Calculated properties

A (100)-oriented surface of Ag3 Pd1 in I4/mmm, no. 139 (6.2 Å thick film) was studied in GGA-PBEsol (remark: doubtful: it includes the strain energy of another functional's geometry), where its γ_surf equals 1.28 J/m².
Mo1 Nb1 S2 Se2 in Pm, no. 6 was studied in r2SCAN+D3(BJ), where its enthalpy of formation equals -1.01 eV/atom.
Within PBE+D3, a sheet of Hg2GeO4 in Fddd (1 layer) is found to have a conduction band minimum below the vacuum level of 4.38 eV.
An isolated sheet of ordered W0.5Mo0.5S2 in Pm, no. 6 (4-layer-thick film) was studied in GGA-PBE (remark: doubtful), where its conduction band minimum below the vacuum level equals 4.33 eV.
Within PET-OMat-S (machine-learned potential), a sheet of Ta4Se5S3 is found to have an enthalpy of formation of -0.91 eV/atom.
The (110) surface of W in Im-3m (4.5 Å film) was studied in GGA-PBEsol, where its γ_surf equals 3.45 J/m². Experimentally, W (bcc, Im-3m) has a mean surface energy of 2.8 J/m².
Within LDA, Ca1 Na2 O12 V4 in P4/nbm, no. 125 is found to have a calculated energy band gap of 2.79 eV. In experiments on it, the band gap is 2.92 eV (powder).
The Cd(Ga) defect in indium gallium zinc oxide (InGaZnO4) in R3m, no. 160 (sublattice concentration 1/4) was studied in r²SCAN, where its largest atomic spin magnetic moment equals 0.240 Bohr magnetons.
MgZn2Si3N6 in P31m was studied in PET-OMAD-S (machine-learned potential), where its mean atomic volume equals 10.6 A^3/atom.
Within r²SCAN, a neutral Te-on-Ag antisite in AgInTe2 in R-3m (28-atom cell, from the pure elements) is found to have a defect formation energy of 0.46 eV.
Within optB88-vdW, the neutral V(Hf) defect (site 3 of 3) in C6 Hf5 Nb1 in P-3m1, no. 164 (48-atom supercell, referenced to the pure elements) (remark: doubtful: it includes the strain energy of another functional's geometry) is found to have a defect formation energy of 8.33 eV.
An isolated sheet of α-tin(II) selenide (4-layer-thick film) was studied in r2SCAN+rVV10, where its calculated minimum direct band gap equals 1.105 eV. In the lab, bulk SnSe (orthorhombic, Pnma) shows a smallest direct gap of 1.2 eV (300 K).